DFT results

crystal, symmetry, system, theory, remark, theoretical energy gap [eV], experimental value
Pr2Te4O11, "C2/c, no. 15", -, PBE0, 4f levels left out, 5.49, -
NaCl-type LuN, -, -, LAK, -, 0.54, band gap 1.6 eV (rock-salt)
beta-GaS, P63/mmc, on the r2SCAN+rVV10 structure, G0W0@r2SCAN, -, 2.76, band gap 2.5 eV
skutterudite IrSb3, -, geometry optimized with r2SCAN, mTASK, -, 0.46, -
In2Eu3P4, "Pnnm, no. 58", -, r2SCANh, -, 0.00, "band gap 0.5 eV (approximate, from Eg/2kT fit over 130-300 K, resistivity vs temperature)"
orthorhombic ScPrO3, -, geometry optimized with r2SCAN, "r2SCAN+U, with Pr³⁺ and U = 5 eV", -, 4.55, band gap 4.74 eV
NaCl-type AgF, -, -, rev-vdW-DF2, -, 0.00, band gap 2.8 eV (4.8 K)
CdCl2-type CoCl2, "R-3m, no. 166", using the Hubbard-U-corrected r2SCAN-rVV10 structure, PBE0, -, 5.00, "optical gap 3.35 eV (single crystal, charge-transfer absorption edge)"
francisite (BiCu3O8Se2Cl), -, -, r2SCAN+U+rVV10, -, 1.83, -
Ti2La2O7, "P2_1, no. 4", geometry optimized with r2SCAN, LAK, -, 3.47, band gap 3.8 eV (monoclinic perovskite)
CsScSe2O6, "Pnma, no. 62", -, hybrid DFT (HSE06), -, 5.89, "optical gap 5.2 eV (298 K, UV-vis diffuse reflectance)"
Li2O, Fm-3m, on the r2SCAN structure, G0W0@r2SCAN, -, 8.20, band gap 8.0 eV (single crystal)
anti-CdCl2-type Y2C, -, -, r2SCAN+D4, -, 0.00, "band gap 0 eV (metallic, no gap)"
PbBrF, "P4/nmm, no. 129", -, r2SCANh, -, 3.56, -
InF3, "R-3c, no. 167", -, vdW-DF3-opt2, -, 4.09, band gap 8.2 eV
ceria (CeO2), Fm-3m, on the r2SCAN structure, CAM-B3LYP, -, 6.62, band gap 3.2 eV (bulk)